- monoclinic Cu2SiS3: HSE06 formation energy -0.58 eV/atom
- Ag8Ga(BC4N4)7(CN)4 (R3), spin-restricted: r2SCAN volume 19.1 Å³/atom
- HoFeAl (Amm2): r2SCAN bulk modulus 86 GPa
- Fe3Co4Ge2 (P-3m1): r2SCAN formation energy -0.16 eV/atom
- Ti5Sn2N3(10-14) (R-3m): r2SCAN work function 3.60 eV
- Y8Ni8RuBi7 (F-43m): r2SCAN largest atomic moment 0.92 μB, magnetisation 0.00 T, lead of parallel spins over the best other order -6 meV per magnetic atom
- Sc5ZrC4(401) (C2/m): r2SCAN surface energy 1.47 J/m2
- ThHfN2 (R-3m): r2SCAN shear modulus 144 GPa, Young's modulus 353 GPa
- Mg8Mn3O11 (R-3m): r²SCAN+U+rVV10 net magnetic moment 0.00 μB/atom
- Ti3C2Sb(0001) (P63/mmc): r2SCAN surface energy 0.90 J/m2
- Y2Sc2Tl2O (I4/mmm): r²SCAN+rVV10 bulk modulus 86 GPa
- Hg5Br2 (C2/c): r²SCAN+rVV10 formation energy -0.24 eV/atom
- Sc8RuV7O32 (C2): r2SCAN net magnetic moment 0.00 μB/atom
- Sc2Hf3Ge4 (P21/c): r²SCAN+rVV10 formation energy -0.86 eV/atom
- ZnW2O6 (Pmn21): r²SCAN+U largest atomic moment 0.41 μB, magnetisation 0.00 T, lead of parallel spins over the best other order -35 meV per magnetic atom
- Lu4Ni2PbGe4(100) (C2/m), another termination, nonmagnetic calculation: r2SCAN surface energy 1.03 J/m2
- CuIn3Sb2Te2 (P-4m2), temperature: 300: HSE06 lattice thermal conductivity along c at 300 K by the Boltzmann equation in HSE06 5.28 W/(m K)
- BaGe7P12 (R-3): HSE06 calculated least direct gap 1.74 eV, calculated band gap with spin-orbit coupling 1.65 eV; vs experimental value: band gap 1.6 eV (powder, diffuse reflectance)
- Mg6GeO8 (Fm-3m): r2SCAN net magnetic moment 0.00 μB/atom
- GdAsTe (Pnma): r2SCAN density 7.67 g/cm³, energy above competing phases -41 meV/atom, cohesive energy 4.40 eV/atom
- Th3Ni3Sn4 (I-43d): r2SCAN bulk modulus 101 GPa
- ilmenite cadmium metatitanate: HSE06 formation energy -2.39 eV/atom; vs experimental value: formation enthalpy -1231 kJ/mol (298 K, Barin's thermochemical tables)
- lanthanum dioxide carbonate (La2O2(CO3)) (Ama2): r2SCAN volume 14.4 Å³/atom
- AgMg2InTe4 (I-42m), neutral vacant silver site (Va_Ag): r²SCAN+rVV10 change of the net moment by a vacancy 0.00 μB